formula  symmetry  case  functional  remark  result  observed
ScSnTe  P4/nmm, tetragonal  (001) plane strained biaxially by -1%  hybrid DFT (HSE06)  without LO-TO splitting  highest zone-center phonon 199 cm⁻¹  -
K₂Ca₂BiAs  P4mm, tetragonal  (001) plane strained biaxially by +0.75%  DFT (LDA)  -  volume 34.8 Å³ per atom  -
Heusler MnCo₂Si  Fm3̄m, cubic  (110) plane strained biaxially by +4.5%  hybrid DFT (HSE06)  -  magnetic moment 1.35 μB per atom  unstrained MnCo2Si (L2_1 Heusler, Fm-3m): saturation moment per atom 1.242 μB (5 K, SQUID magnetometry)
SrCu₃Ag₂  Imm2, orthorhombic  -  DFT (r2SCAN)  -  volume 18.2 Å³ per atom  -
SOCl₂  P2₁/m, monoclinic  at 4 GPa  optB88-vdW  doubtful: it relaxed to a cell whose proportions differ from the given one's by over 8%  volume 18.4 Å³ per atom  -
RbAgCaH4  I4mm  -  OFR2  -  volume 18.0 Å³ per atom  -
BaBO₃  P1, triclinic  -  AM05  doubtful  hole mass (harmonic mean over directions) 3.592 m_e  -
MgLa2SnO6  R-3  -  DFT (LDA)  -  lowest optical phonon at the zone centre (negative if imaginary) -56.73 cm⁻¹; mean electronic relative permittivity 4.667; long-wavelength refractive index (mean over directions) 2.160; birefringence (extraordinary less ordinary index) -0.081  -